Ca2SnS4 in Pbam by GAM -> energy of formation -1.13 eV per atom
ordered In0.4Al0.6As0.6P0.4 in Imm2 by vdW-DF-cx -> hole mass (harmonic mean over directions) 0.213 m_e
RhPd2Sn in P4/mmm by DFT-PBEsol (remark: without LO-TO splitting) -> top optical phonon 220 cm⁻¹
CsLiSnBr4Cl2 in C2 by DFT-PBEsol -> energy of formation -1.34 eV per atom
Nb2Ru3Al in Cmmm by r2SCAN+SOC -> density of states within about 0.2 eV of the Fermi level 0.561 states/eV per atom
TiTaNb2 in F-43m by DFT (r2SCAN) -> energy of formation 0.05 eV per atom
palladium ditelluride in Pa-3 by DFT-PBEsol -> bulk modulus 92 GPa [experimental value: PdTe2 (trigonal CdI2 type, P-3m1): bulk modulus 102 GPa (high-pressure X-ray diffraction)]
LaAgPt2Al2 in Cccm by hybrid DFT (HSE06) -> volume 18.8 Å³ per atom